* Pd7In (I4/mmm), at 2.5 GPa: LDA (VWN) density of electronic states g(E) within roughly 0.2 eV on either side of the Fermi level 1.295 states/eV per atom
* Si2CSn (Pmm2), at 3 GPa: r²SCAN b 4.499 Å, crystallographic density D_x 4.720 g cm⁻³, average nearest-neighbor distance 2.189 Å, longest C bond length in the first coordination shell 2.250 Å
* BrI (Cmcm), started as Cmcm: r2SCAN+D3(BJ) formation enthalpy -0.34 eV/atom; vs observed: BrI (Cmc21): formation enthalpy -2.5 kcal/mol, or -0.0542 eV/atom (298 K)
* trigonal ZnHg₅S₂Te₄ (P3m1): Stillinger-Weber (force field) polycrystalline shear modulus in the Voigt-Reuss-Hill approximation 16.81 GPa, VRH Young's modulus 45.35 GPa, elastic stiffness coefficient c11 72.05 GPa, elastic stiffness coefficient c12 38.37 GPa, elastic stiffness coefficient c13 37.19 GPa, elastic stiffness coefficient c33 81.31 GPa
* tetragonal Ti₅Te₄ (I4/m): GGA-PBEsol average volume per atom 20.6 Å3/atom; vs observed: volume 21.65 Å³/atom (diffraction)
* monoclinic Y₄SbTe₃S (Cm): HSE06 density of electronic states g(E) within roughly 0.2 eV on either side of the Fermi level 0.221 states/eV per atom
* tetragonal Al₂Ga₃As₅ (I4̄m2), under uniaxial strain of +1.5% in the [100] direction: r²SCAN average volume per atom 23.0 Å3/atom
* cubic AlOsNbMg (F4̄3m): PBEsol+DMFT computed band gap E_g 0.31 eV
* rhombohedral LaH₂Br (R3̄m): PBEsol+D3(BJ) formation enthalpy -1.33 eV/atom
* tetragonal FeO (I4/mmm), constrained to the FeN lattice: rMS-RPBEl density of electronic states g(E) within roughly 0.4 eV on either side of the Fermi level 1.113 states/eV per atom, largest single-site spin moment (m_max) 3.492 μ_B; vs observed: FeO (Fm-3m): ordered moment 4.03 μB (for Fe, for the composition Fe₀.₉₉O, at 8 K, by neutron diffraction, on a powder)
* monoclinic Ag₅SbS₄ (C2/m), under uniaxial strain of -1% in the [100] direction: SOGGA average volume per atom 18.8 Å3/atom; vs observed: unstrained Ag5SbS4 (Cmc21): volume 21.06 Å³/atom (diffraction)
* cubic RuLa₃Mg (Pm3̄m), constrained to the MgLa₃Fe lattice: HSE06 density of electronic states g(E) within roughly 0.2 eV on either side of the Fermi level 0.648 states/eV per atom